First-principles data

LiCa$_{3}$Fe$_{12}$Ti$_{16}$O$_{48}$ [#42] / r2SCAN+U (remark: the magnetic order is undecided) / largest atomic moment 3.93 μB / magnetisation 0.32 T / lead of parallel spins over the best other order -2 meV per magnetic atom
TaCo [Pnma] / r²SCAN / largest atomic moment 0.98 μB / magnetisation 0.00 T / size of the spin polarisation at Fermi level 0.00 % / lead of parallel spins over the best other order -27 meV per magnetic atom
Co2SeS3 [P212121] / r²SCAN / largest atomic moment 1.11 μB / magnetisation 0.26 T / size of the spin polarisation at Fermi level 100 % / lead of parallel spins over the best other order 28 meV per magnetic atom
Fe2Pd5Pt2 [C2/m] / r²SCAN / largest atomic moment 3.52 μB / magnetisation 0.83 T / size of the spin polarisation at Fermi level 43 % / lead of parallel spins over the best other order 63 meV per magnetic atom
Fe2NiRhSbAs7 [P1] / r²SCAN / largest atomic moment 1.28 μB / magnetisation 0.00 T / size of the spin polarisation at Fermi level 0.00 % / lead of parallel spins over the best other order -35 meV per magnetic atom
Ag$_{2}$BiO$_{4}$ [#10] / r²SCAN / largest atomic moment 0.26 μB / magnetisation 0.00 T / size of the spin polarisation at Fermi level 0.00 % / lead of parallel spins over the best other order -11 meV per magnetic atom
VIn$_{15}$P$_{16}$ [#217] / r2SCAN+rVV10 (remark: the magnetic order is undecided) / largest atomic moment 1.68 μB / magnetisation 0.03 T / lead of parallel spins over the best other order -1 meV per magnetic atom
CoNi$_{3}$Pt$_{2}$ [#164] / r²SCAN / largest atomic moment 2.09 μB / magnetisation 0.76 T / size of the spin polarisation at Fermi level 62 % / lead of parallel spins over the best other order 34 meV per magnetic atom
Ti$_{3}$V$_{2}$W(PO$_{4}$)$_{6}$ [#146] / r2SCAN+U (remark: the magnetic order is undecided) / largest atomic moment 2.34 μB / magnetisation 0.10 T / lead of parallel spins over the best other order -55 meV per magnetic atom
Sr$_{2}$FeTiO$_{6}$ [#123] / r2SCAN+U / largest atomic moment 3.48 μB / magnetisation 0.40 T / size of the spin polarisation at Fermi level 100 % / lead of parallel spins over the best other order 25 meV per magnetic atom
hematite (iron(III) oxide) / r2SCANh / largest atomic moment 3.86 μB / magnetisation 0.00 T / lead of parallel spins over the best other order -284 meV per magnetic atom; vs measured: ordered moment 4.6 μB (for Fe), saturation magnetisation 0.00302 T (α, hematite, corundum type, weak ferromagnetism of canted antiferromagnet)
Ni$_{3}$As [#63] / r²SCAN (remark: the magnetic order is undecided) / largest atomic moment 0.18 μB / magnetisation 0.06 T / size of the spin polarisation at Fermi level 8 % / lead of parallel spins over the best other order 1 meV per magnetic atom
Bi$_{12}$ZnGa$_{11}$O$_{48}$ [#65] / HSE06 (remark: the magnetic order is undecided) / largest atomic moment 0.18 μB / magnetisation 0.01 T
CmN [#225] / r²SCAN / largest atomic moment 6.52 μB / magnetisation 2.55 T / size of the spin polarisation at Fermi level 53 % / lead of parallel spins over the best other order 14.9 meV per magnetic atom
Zn$_{11}$Ni$_{9}$Al$_{2}$O$_{22}$(OH)$_{2}$ [#12] / HSE06 (remark: the magnetic order is undecided) / largest atomic moment 1.70 μB / magnetisation 0.16 T / lead of parallel spins over the best other order -4 meV per magnetic atom
CeIn$_{5}$(BO$_{3}$)$_{6}$ [#147] / r²SCAN (remark: the magnetic order is undecided) / largest atomic moment 0.96 μB / magnetisation 0.04 T / lead of parallel spins over the best other order 0.0 meV per magnetic atom
Th$_{2}$Co$_{2}$In [#127] / r²SCAN / largest atomic moment 1.24 μB / magnetisation 0.00 T / size of the spin polarisation at Fermi level 0.00 % / lead of parallel spins over the best other order -35 meV per magnetic atom
Mn$_{2}$FeNi$_{6}$Ir$_{3}$ [#164] / r²SCAN / largest atomic moment 3.50 μB / magnetisation 1.13 T / size of the spin polarisation at Fermi level 13 % / lead of parallel spins over the best other order 57 meV per magnetic atom
GdY17Ga6O36 [Cm] / r²SCAN (remark: the magnetic order is undecided) / largest atomic moment 6.85 μB / magnetisation 0.10 T / lead of parallel spins over the best other order 0.0 meV per magnetic atom
vanadium monoxide (VO) [#148] / r²SCAN / largest atomic moment 1.57 μB / magnetisation 0.00 T / lead of parallel spins over the best other order -159.2 meV per magnetic atom
Fe$_{3}$Pt$_{13}$ [#38] / r²SCAN / largest atomic moment 3.49 μB / magnetisation 0.74 T / size of the spin polarisation at Fermi level 31 % / lead of parallel spins over the best other order 21 meV per magnetic atom
Ba$_{2}$SrLa$_{2}$Cu$_{2}$Ti$_{3}$O$_{15}$ [#28] / r2SCAN+U / largest atomic moment 0.69 μB / magnetisation 0.00 T / lead of parallel spins over the best other order -59 meV per magnetic atom
SrGdSiN$_{3}$ [#64] / r²SCAN / largest atomic moment 6.88 μB / magnetisation 0.00 T / lead of parallel spins over the best other order -2 meV per magnetic atom
MgCr2O4 [Fd-3m] / r2SCAN+U / largest atomic moment 2.44 μB / magnetisation 0.00 T / lead of parallel spins over the best other order -26 meV per magnetic atom; vs measured: ordered moment 2.2 μB (spinel, for Cr)
SmScAl [I4/mmm] / r²SCAN (remark: 4f moments left out; the magnetic order is undecided) / largest atomic moment 0.07 μB / magnetisation 0.04 T / size of the spin polarisation at Fermi level 32 %
Nd$_{4}$CuAl$_{3}$O$_{12}$ [#2] / r²SCAN (remark: 4f moments left out) / largest atomic moment 1.05 μB / magnetisation 0.00 T / lead of parallel spins over the best other order -6 meV per magnetic atom
LiLa$_{2}$FeO$_{6}$ [#148] / HSE06+D3 / largest atomic moment 2.56 μB / magnetisation 0.00 T / lead of parallel spins over the best other order -11 meV per magnetic atom
Ti2In5 [P4/mbm] / r²SCAN / largest atomic moment 0.80 μB / magnetisation 0.00 T / size of the spin polarisation at Fermi level 0.00 % / lead of parallel spins over the best other order -14 meV per magnetic atom
Zn2PtRu3O12 [Cmmm] / r²SCAN / largest atomic moment 0.98 μB / magnetisation 0.00 T / size of the spin polarisation at Fermi level 0.00 % / lead of parallel spins over the best other order -13 meV per magnetic atom
La6NpTa17O54 [P-1] / r²SCAN / largest atomic moment 1.73 μB / magnetisation 0.00 T / lead of parallel spins over the best other order -2 meV per magnetic atom
BC$_{9}$N$_{2}$ [#8] / r2SCAN+U+rVV10 / largest atomic moment 0.08 μB / magnetisation 0.01 T / size of the spin polarisation at Fermi level 12 %
NiAl$_{3}$V$_{4}$O$_{16}$ [#1] / r2SCAN+U (remark: the magnetic order is undecided) / largest atomic moment 1.01 μB / magnetisation 0.01 T / lead of parallel spins over the best other order 0.0 meV per magnetic atom